CaCuF4 [P21/c] / SevenNet-l3i5 (machine-learned potential) / V/N: 14.4 A^3/atom; vs experiment: CaCuF4 (I4/mcm): volume = 12.43 Å³/atom (diffraction)
Sn8S3Se4Te [R3m] / r2SCAN / V/N: 27.4 A^3/atom
TlErTe2 [R-3m] / MACE-MPA-0 (machine-learned potential) (remark: not the ground state) / V/N: 34.8 A^3/atom
KLaSe2 [P63/mmc] / r2SCAN / V/N: 32.6 A^3/atom